With r2SCAN+rVV10, averaged at 300 K, we obtain for GeSi2O6 [C2/c] an average hole effective mass of 2.82 mₑ.

With r2SCAN+rVV10, we obtain for Nb2S9Ti4 [P-3m1, #164] a ρ of 4.14 g cm⁻³, a ΔE vs. competing phases of 175 meV per atom, a cohesion energy of 5.47 eV per atom and a DOS at the Fermi level of 0.51 per eV per atom.

With DFT-r2SCAN, we obtain for CdMn5Sb3 [P4/nmm, #129] a bulk modulus of 63 GPa.

With DFT-r2SCAN, we obtain for HoPaO4 [I41/amd] a shear modulus G of 92 GPa and a Young's modulus of 241 GPa.

With DFT-r2SCAN, we obtain for CaBiMgTaO6 [P21] an electronic dielectric permittivity ε_el (r2SCAN meta-GGA) of 4.76.

With DFT-r2SCAN, we obtain for In4Al4Se3S5 [Cc] a ρ of 3.72 g cm⁻³, a ΔE vs. competing phases of 60 meV per atom and a cohesion energy of 3.78 eV per atom.

Calculations on the (001) surface of HfTiO4 [P-1] with RPBE (remark: relaxed again to a volume 10% larger than its try's) yield a RPBE ΔE_ads(*H) of 0.99 eV.

Calculations on BaFHgKSSe [Pmmn, #59] with G₀W₀@r2SCAN (with r2SCAN's spin-orbit coupling added) yield a calculated direct QP gap (G₀W₀+SOC) of 2.20 eV and a calculated G₀W₀+SOC gap difference E_g(direct) − E_g(fundamental) of 0.01 eV.

With r2SCAN+rVV10, we obtain for Bi6Hf9Te16 [P3, #143] a ρ of 8.11 g cm⁻³, a ΔE vs. competing phases of 58 meV per atom, a cohesion energy of 4.45 eV per atom and a DOS at the Fermi level of 0.26 per eV per atom.

Calculations on Ge3Sc2Zr [Pnma, #62] with DFT-r2SCAN yield a ρ of 5.84 g cm⁻³, a ΔE vs. competing phases of 17 meV per atom, a cohesion energy of 5.10 eV per atom and a DOS at the Fermi level of 0.39 per eV per atom.

With r2SCAN+rVV10, we obtain for the (01-13) face of Li4Mg2S4Sb2Sr3 [P-3m1, #164] a specific surface energy of 0.44 J m-2.

Calculations on AgMoO8TeV [P-1, #2] with DFT-r2SCAN yield a ρ of 4.52 g cm⁻³, a ΔE vs. competing phases of 24 meV per atom and a cohesion energy of 4.89 eV per atom.

With DFT-r2SCAN, we obtain for C1b AuMnSn a net spin moment of 1.40 μ_B/atom. In experiments on it, the saturation moment per atom is 1.267 μB (saturation magnetisation).

With DFT-r2SCAN, we obtain for Ni7Te4 [Immm] (remark: the magnetic order is undecided) a maximum atomic magnetic moment μ_max of 0.42 μB, a magnetisation μ_0M of 0.00 T and a magnitude of the spin polarisation P at the Fermi energy of 0.00 %.

With DFT-r2SCAN, we obtain for η2-CuAl [C2/m] a mean E_vac for a set of vacancies of 0.74 eV.

With r2SCAN+rVV10, we obtain for the (110) face of Cl3CsSn [Pnma, #62] a specific surface energy of 0.19 J m-2.